LaCoPtSi2 in P4/nmm; BLYP; density of states within about 0.2 eV of the Fermi level: 0.541 states/eV per atom; spin polarisation near the Fermi level: 8.64 %; largest spin moment on one atom: 0.533 μB
MnCo₇ in P6̄m2, hexagonal; TM; magnetic moment: 1.45 μB per atom
Mg₂PbBe₂Te₅ in R3m, rhombohedral; r2SCAN; hole mass (harmonic mean over directions): 0.853 m_e
rock-salt ZnSe; LDA; density of states within about 0.2 eV of the Fermi level: 0.371 states/eV per atom; mean Fermi velocity: 4.971 10⁵ m/s
MnFeS₂ in P4̄m2, tetragonal, -1% (001) biaxial strain; LDA (remark: not the ground state); density of states within about 0.2 eV of the Fermi level: 1.099 states/eV per atom; mean Fermi velocity: 2.138 10⁵ m/s; spin polarisation near the Fermi level: -19.47 %; largest spin moment on one atom: 0.237 μB
FeIr₆Cu in P4/mmm, tetragonal; rVV10; volume: 14.3 Å³ per atom
RhSn2 in I4/mcm, +2% biaxial strain in the (001) plane, other dimensions held; r2SCAN; density of states within about 0.2 eV of the Fermi level: 0.379 states/eV per atom; mean in-plane stress, positive in tension: 5.194 GPa
SnO₂ in Fd3̄m, cubic, under uniaxial strain of -3.6% in the [110] direction, other dimensions fixed; DD-r2SCANH; calculated smallest direct gap: 5.236 eV; vs experiment: unstrained SnO2 (P42/mnm): band gap 3.6 eV (300 K, optical)
NaCl-type LaN, pressure: 3 GPa; PBEsol; volume: 17.7 Å³ per atom; vs experiment: LaN (Fm-3m) at ambient pressure: volume 18.62 Å³/atom (diffraction)
CrSiO₃ in Pmma, orthorhombic, moments aligned ↑↑↓; rev-vdW-DF2; largest spin moment on one atom: 3.535 μB; energy relative to the parallel start: -82.51 meV per Cr atom
TiPt₅P in P4/mmm, tetragonal, (001) biaxial strain, ε∥ = +3%, ε⊥ = 0; PBEsol; density of states within about 0.2 eV of the Fermi level: 0.680 states/eV per atom; energy relative to the unstrained cell: 42.17 meV/atom; mean in-plane stress, positive in tension: 13.84 GPa
ordered FeSi₀.₅Ge₀.₅ in P2₁, monoclinic; HSE06; largest spin moment on one atom: 2.314 μB
Pt₃Fe₂Co in Pm, monoclinic, at the lattice parameters of Mn₃Fe₂Co; PBEsol; magnetic moment: 0.73 μB per atom
hexagonal MoTe₂, shear strain of +3% between the [112̄0] and [0001] directions; rVV10; energy relative to the unstrained cell: 1.185 meV/atom; shear stress: 0.455 GPa
Rb₂GeClBr₅ in I4mm, tetragonal; PBEsol+D3; electron effective mass: 0.43 electron masses
CBrN in Imm2, orthorhombic; LDA; volume: 21.5 Å³ per atom
MgYPd in P6₃/mmc, hexagonal; MS1; density of states within about 0.2 eV of the Fermi level: 0.762 states/eV per atom; energy relative to the P-62m structure: 102.2 meV/atom
In5AlP4Bi2 in P3m1; rVV10; formation energy: -0.09 eV per atom
inverse Heusler Mn2CoSi in F-43m; PBEsol; density: 7.582 g/cm³; mean distance to the nearest neighbour: 2.410 Å; lattice constant a: 5.567 Å; mean distance from the Co site to its 8 nearest neighbours: 2.410 Å
Pb₂AlNbO₆ in Fm3̄m, cubic; BEEF-vdW; volume: 12.5 Å³ per atom
Ir₄MgZnHf₂ in I4/mmm, tetragonal, at the lattice parameters of Ir₄MgZnAl₂; HSE06; density of states within about 0.2 eV of the Fermi level: 0.101 states/eV per atom
Cu₄In₂SnSb in Pm, monoclinic; r2SCAN; lattice constant a: 5.224 Å; lattice constant b: 4.122 Å; lattice constant c: 6.690 Å; density: 8.349 g/cm³; mean distance to the nearest neighbour: 2.599 Å; β of the conventional cell: 90.23 °
C8H12S4 in P-1; rVV10; volume: 10.9 Å³ per atom
NiTa₃Nb₂Ru₆ in P4mm, tetragonal; r2SCAN; formation energy: -0.28 eV per atom